Formula; Symmetry; System; lab value; Functional; Remark; Result
intermetallic Zr2PdCu3Al2; P3m1, trigonal; -; -; EAM (force field); -; "C44 27.78 GPa; Poisson's ratio (Voigt–Reuss–Hill average) 0.440; speed of sound (longitudinal, polycrystalline) 4.253 km/s; polycrystalline shear wave velocity 1.394 km/s; θ_D^el 185.6 K"
Mg2ScO4 (magnesium scandium oxide); I4/mmm, tetragonal; -; -; MACE-MPA-0 (machine-learned potential); -; average volume per atom 13 Å³ per atom
Ga6AsP5; C222, orthorhombic; -; -; PET-MAD-S 1.6 (machine-learned potential); -; "VRH shear modulus G 47.77 GPa; Hill-averaged Young's modulus 118.2 GPa; Poisson's ratio (Voigt–Reuss–Hill average) 0.237; Vickers hardness predicted by an empirical model 7.214 GPa; speed of sound (longitudinal, polycrystalline) 5.649 km/s; polycrystalline shear wave velocity 3.315 km/s"
Li3AgAl4O8; R-3m; -; -; SevenNet-0 (machine-learned potential); -; lowest ω_opt(Γ) (< 0 if imaginary) -56.87 cm^-1
C7H6FN3O4S2; P1; -1.2% biaxial strain in the (001) plane; -; HSE06+D3; doubtful; electron effective mass m* 5.54 m0
ZrNb3WN5 (zirconium niobium tungsten nitride); Imm2, orthorhombic; -; -; PET-OMat-S (machine-learned potential); -; E_f -0.9 eV/atom
Bi2LaAlO6; R3; -; -; MACE-MPA-0+D3(BJ) (machine-learned potential); -; average volume per atom 14 Å³ per atom
Sc3AsS3; P21/m; -; -; DFT-PBEsol; without LO-TO splitting; highest Γ-point phonon frequency 375 cm^-1
intermetallic Ta3Co7FeAl; P3m1, trigonal; -; -; DFT-r2SCAN; -; net magnetization 1.1 μ_B/atom
CaTlInPbBr6; R3, rhombohedral; -; -; DFT-PBEsol; doubtful; electron effective mass m* 0.80 m0
intermetallic LaNiRuSn2; P4/nmm, tetragonal; -; -; r2SCAN+rVV10; -; DOS within ~0.2 eV of E_F 0.535 states/eV per atom
V4C3; R-3m; -; -; DFT-r2SCAN; -; average volume per atom 10 Å³ per atom
intermetallic Rh2Ag; P-3m1, trigonal; -; -; DFT-PBEsol; -; average volume per atom 14 Å³ per atom
BaY2S2 (barium yttrium sulfide); I4/mmm, tetragonal; -; -; DFT-r2SCAN; -; DOS within ~0.2 eV of E_F 0.808 states/eV per atom
Ag2UF6; P-62m; -; -; SevenNet-0 (machine-learned potential); -; lowest ω_opt(Γ) (< 0 if imaginary) 24.87 cm^-1
C8H9NSe; P-1, triclinic; at 0.5 GPa; -; rVV10; without LO-TO splitting; highest Γ-point phonon frequency 3106 cm^-1
intermetallic NbRh2Co; P4/mmm, tetragonal; -; -; RPA@r2SCAN; doubtful: it includes the strain energy of another functional's geometry; E_f -0.4 eV/atom
Hf4AlC3 (hafnium aluminum carbide); P6_3/mmc, hexagonal; -1% biaxial strain in the (11-20) plane; -; DFT-PBEsol; -; "DOS within ~0.4 eV of E_F 0.226 states/eV per atom; energy relative to the unstrained structure 3.945 meV/atom; mean in-plane stress (negative in compression) -4.117 GPa"
intermetallic MnAu2Ag6; P-1, triclinic; -2% uniaxial strain along [100]; -; DFT-PBEsol; -; average volume per atom 16 Å³ per atom
Cd2Hg2SeTe3; P3m1, trigonal; -; -; Stillinger-Weber (force field); without LO-TO splitting; highest Γ-point phonon frequency 218 cm^-1
LuSe5 (lutetium selenide); Cmcm, orthorhombic; +1.5% biaxial strain in the (010) plane; -; r2SCAN+D3(BJ); -; "DOS within ~0.4 eV of E_F 0.525 states/eV per atom; energy relative to the unstrained structure 4.351 meV/atom; mean in-plane stress (negative in compression) 1.465 GPa"
WTi2Mo2C5 (tungsten titanium molybdenum carbide); R3m, rhombohedral; -; -; DFT-PBEsol; -; E_f -0.4 eV/atom
Rh2NiAgAl4; Amm2; at 10 GPa; -; DFT-PBEsol; -; DOS within ~0.2 eV of E_F 0.395 states/eV per atom
Na2InBO4; I-4, tetragonal; -; -; SevenNet-l3i5 (machine-learned potential); -; "VRH shear modulus G 31.02 GPa; Hill-averaged Young's modulus 82.62 GPa; C11 155.6 GPa; C12 42.53 GPa; C13 74.55 GPa; C33 78.01 GPa"
α-MoO3; -; +0.8% biaxial strain in the (100) plane; MoO3 (orthorhombic alpha-MoO3, Pnma): smallest direct gap 3.2 eV (nanostructure, diffuse reflectance spectroscopy); vdW-DF-C09; -; calculated smallest valence-to-conduction band gap at the same k-point 2.801 eV
Al3B3P4As2; P3m1; -; -; DFT-HSE06; -; "calculated smallest valence-to-conduction band gap at the same k-point 1.440 eV; directionally averaged hole effective mass (harmonic mean) 0.344 m0; VRH shear modulus G 71.99 GPa; Hill-averaged Young's modulus 176.4 GPa; C11 199.6 GPa; C12 47.94 GPa"
Nb5Te4; I4/m; +3% uniaxial strain along [001]; unstrained Nb5Te4 (Ti5Te4 type, I4/m): a = 10.231, c = 3.719 Å; DFT-r2SCAN; -; "lattice constant a 10.30 Å; c 3.817 Å; mass density 8.003 g cm⁻³; ⟨d_NN⟩ 2.837 Å; smallest first-neighbour distance of niobium 2.828 Å; longest Nb–neighbour distance in the first coordination sphere 3.002 Å"
intermetallic CaPdSn; P2_1/c, monoclinic; -; -; HSE12s; -; calculated band-gap energy 0.0 eV
TiSi4C4Sn; Cm, monoclinic; -; -; DFT-r2SCAN; -; mean bond length between the Ti site and its 4 nearest neighbours 2.476 Å
intermetallic ErMg2La; Fm-3m, cubic; -; -; DFT (LDA); -; maximum spin magnetic moment on a single atom 2.378 μ_B
Nb2MoO8; Cmm2; -; -; DFT-PBEsol; -; average volume per atom 14 Å³ per atom
Ta3Ni4; I4/mmm; -1.6% biaxial strain in the (110) plane; -; SevenNet-l3i5 (machine-learned potential); -; "energy relative to the unstrained structure 7.161 meV/atom; mean in-plane stress (negative in compression) -5.313 GPa"